Calculated properties

crystal	symmetry	method	volume [Å³/atom]	measured
RbScO2	R-3m	r²SCAN	14.7	RbScO2 (P63/mmc): volume 14.63 Å³/atom (diffraction)